compound; symmetry; theory; V0 (RPA) [A^3/atom]; experiment
Th2RuSi3; Imm2; the RPA on the volume (on r2SCAN's orbitals); 20.39; -
rocksalt LiBr; -; the RPA on the volume (on r2SCAN's orbitals); 19.88; volume 20.81 Å³/atom (diffraction)
Ag2CdSnTe4; I-4; the RPA on the volume (on r2SCAN's orbitals); 33.11; -
Th3TlC2; P63/mmc; the RPA on the volume (on r2SCAN's orbitals); 23.43; -
tetragonal PdNi2Th2; P4/mbm, tetragonal; the RPA on the volume (on r2SCAN's orbitals); 20.00; -
orthorhombic ScLaO3; Pnma, orthorhombic; the RPA on the volume (on r2SCAN's orbitals); 13.29; volume 13.31 Å³/atom (diffraction)
tetragonal LiRbTe; P4/nmm, tetragonal; the RPA on the volume (on r2SCAN's orbitals); 31.46; -
hexagonal Rh3Y; P63/mmc, hexagonal; the RPA on the volume (on r2SCAN's orbitals); 17.05; -
rhombohedral ThBaN2; R-3m, rhombohedral; the RPA on the volume (on r2SCAN's orbitals); 19.79; -
monoclinic RuThSi2; P21/m, monoclinic; the RPA on the volume (on r2SCAN's orbitals); 18.46; -
RbLiMoO4; P63; the RPA on the volume (on r2SCAN's orbitals); 17.80; -
Th2Pt4P3; I-4m2; the RPA on the volume (on r2SCAN's orbitals); 18.43; -
orthorhombic Ag3LiO2; Ibam, orthorhombic; the RPA on the volume (on r2SCAN's orbitals); 14.05; volume 14.10 Å³/atom (diffraction)
rhombohedral PtTi3N; R-3c, rhombohedral; the RPA on the volume (on r2SCAN's orbitals); 13.66; -
rhombohedral InGeTe; R-3m, rhombohedral; the RPA on the volume (on r2SCAN's orbitals); 30.63; -
tetragonal ordered Cs0.5Li0.5Cl; P4/nmm, tetragonal; the RPA on the volume (on r2SCAN's orbitals); 27.66; -
monoclinic YO2H; -; the RPA on the volume (on r2SCAN's orbitals); 11.00; -
orthorhombic Rh5Sr2B4; Fmmm, orthorhombic; the RPA on the volume (on r2SCAN's orbitals); 14.19; volume 14.64 Å³/atom (diffraction)
orthorhombic InNa2Cl5; Cmcm, orthorhombic; the RPA on the volume (on PBEsol's orbitals); 28.13; -
rhombohedral Be15Cu2Ta2; R-3m, rhombohedral; the RPA on the volume (on r2SCAN's orbitals); 9.13; -
gamma′-Ni3Al; Pm-3m; the RPA on the volume (on r2SCAN's orbitals); 11.35; -
orthorhombic Co4Nb3B7; Cmcm, orthorhombic; the RPA on the volume (on r2SCAN's orbitals); 9.28; volume 9.40 Å³/atom (diffraction)
tetragonal Hf5BN4; I4/m, tetragonal; the RPA on the volume (on r2SCAN's orbitals); 11.90; -
LiOH; P4/nmm; the RPA on the volume (on r2SCAN's orbitals); 8.97; volume 9.08 Å³/atom (diffraction)